Calculated properties

As measured, CdV2O4 (Fd-3m) has a volume of 11.74 Å³/atom (diffraction). Within r²SCAN+U, CdV2O4 [I41/a] is found to have a volume of 11.8 A^3/atom.
A (120) slab of orthorhombic Zr5Ge4 [Pnma] was studied in r2SCAN meta-GGA, where its electron work function equals 3.74 eV.
Within HSE06 hybrid DFT, MgZrO3 [R3c] is found to have a calculated E_g of 6.47 eV.
Within r2SCAN meta-GGA, rhombohedral Si19Te8 [R3c] is found to have a volume of 21.7 A^3/atom.
Within r2SCAN meta-GGA, monoclinic GaAl2P3 [Cc] is found to have a calculated minimum vertical gap between the valence and conduction bands of 2.25 eV.
A neutral iron monovacancy (VFe) in orthorhombic Li2FePd3 [Cmmm] was studied in r2SCAN meta-GGA, where its vacancy-induced Δμ_tot equals -3.66 Bohr magnetons.
orthorhombic SrV3O9 [C2221] was studied in r2SCAN meta-GGA (remark: the magnetic order is undecided), where its highest magnetic moment on any atom equals 0.37 Bohr magnetons, its magnetization equals 0.05 T and its energetic preference for ferromagnetism over the lowest-lying alternative ordering equals 0.0 meV per magnetic atom.
hexagonal AcCu3 [P63/mmc] was studied in r2SCAN meta-GGA, where its magnetic moment per atom equals 0.00 μ_B/atom.
Within r²SCAN+rVV10, a (110) slab of defect stannite zinc gallium selenide [I-42m] (remark: may be polar) is found to have an E_surf of 0.89 J/m2.
orthorhombic YMoB4 [Pbam] was studied in r²SCAN+rVV10, where its B_0 equals 224 GPa.
orthorhombic SrLaGa3 [Cmcm] was studied in r²SCAN+rVV10, where its ΔH_f equals -0.68 eV per atom.
Sr11ZnV24O72 [Pm] was studied in r2SCAN meta-GGA, where its calculated E_g equals 2.95 eV.
Sc3PtCu2 [P-3m1] was studied in r2SCAN meta-GGA, where its modulus of elasticity in shear equals 44 GPa and its Young's modulus E equals 117 GPa.
rhombohedral Rb2Sr(SeO3)2 [R-3m] was studied in r²SCAN+rVV10, where its modulus of elasticity in shear equals 18 GPa and its Young's modulus E equals 48 GPa.
Within r2SCAN meta-GGA, TbPt4Ag [F-43m] is found to have a ΔH_f of -0.81 eV per atom.
monoclinic Sr2VN3 [C2/c] was studied in r²SCAN+rVV10, where its magnetic moment per atom equals 0.00 μ_B/atom.
tetragonal ordered Mg0.2Zn0.8Se [I-4] was studied in r2SCAN meta-GGA (remark: no self-trapped carrier was found), where its self-trapped hole (STH) binding energy equals 0.00 eV.
Within r2SCAN meta-GGA, orthorhombic Zn3CrN4 [Pmn21] is found to have a modulus of elasticity in shear of 69 GPa and a Young's modulus E of 182 GPa.
Experiment gives CaBPO5 (P3121) a volume of 10.65 Å³/atom (diffraction). stillwellite-type calcium borophosphate was studied in r2SCAN meta-GGA, where its volume equals 10.6 A^3/atom.
Within r²SCAN0, triclinic ordered Zr0.9375Ti0.0625O2 [P1] is found to have a calculated E_g of 5.87 eV.
A (010) slab of monoclinic PbTiO4 [P2/c] was studied in r2SCAN meta-GGA, where its E_surf equals 0.91 J/m2.
Within G0W0 from r²SCAN, trigonal ordered GaSe0.5S0.5 [P-3m1] is found to have a calculated QP gap at the G0W0 level of 2.60 eV.
Within r²SCAN+rVV10, CuGa2Te4 [I-4] is found to have a volume of 28.6 A^3/atom.
Within r²SCAN+U, Ti2WO6 [P21/c] is found to have a ΔH_f of -2.85 eV per atom.
In the lab, SnO2 (P42/mnm) shows an electronic permittivity of 4.05 (average over crystal directions). Within r2SCAN meta-GGA, rutile stannic oxide [P42/mnm] is found to have a high-frequency relative permittivity of 4.12, a minimum optical phonon frequency at q = 0 of 120 cm⁻¹ and a maximum phonon frequency ω_max at Γ (with NAC) of 764 cm⁻¹.
Within r2SCAN meta-GGA, MnGaSi [P4/nmm] is found to have a ρ_calc of 6.02 g/cm3, an energy relative to the most stable decomposition products of 55 meV/atom, a cohesive energy of 3.75 eV per atom and an electronic DOS g(E_F) of 0.31 per eV per atom.
Within r²SCAN+rVV10 with the RPA's correction, a neutral silver monovacancy (VAg) in rock-salt silver(I) fluoride [Fm-3m] is found to have a silver vacancy energy E_vac with the random-phase approximation (RPA) correction of 0.93 eV.
Within the study of adsorption in HSE06+D4 (starting from r²SCAN+rVV10's structures), the (0001) surface of γ-InSe [R3m] is found to have a HSE06+D4 adsorption energy of carbon of 7.02 eV.
Within r2SCAN meta-GGA, a (010) slab of orthorhombic BiCdS2Cl [Pnma] is found to have an ionization potential (semilocal DFT) of 6.07 eV and an electron affinity (semilocal DFT) of 3.73 eV.
Within r²SCAN+rVV10, rhombohedral Bi2Ge3Se6 [R3m] is found to have a ΔH_f of -0.25 eV per atom.
A (11-20) slab of trigonal Hf2NbMn8Al [P3m1] was studied in r2SCAN meta-GGA, where its E_surf equals 2.04 J/m2.
Within r2SCAN meta-GGA, trigonal Zr2O [P-31m] is found to have a ΔH_f of -1.99 eV per atom.